First-principles data

Q: What does HSE06 give for a neutral potassium vacancy in KNa₂Ag₃P₂ (No. 166) (calculated in a cell of 32 atoms)?
A: The calculated maximum gap around the Fermi energy is 1.182 eV and the calculated ε(lowest unoccupied) − ε(highest occupied) is 0.000 eV.

Q: What does DD-RSH-CAM give for a neutral gallium vacancy in GaN (gallium(III) nitride) (No. 136) (calculated in a cell of 32 atoms) (remark: doubtful)?
A: The calculated maximum gap around the Fermi energy is 1.305 eV.
When undoped GaN (wurtzite, P63mc) is measured, the band gap is 3.4 eV (optical).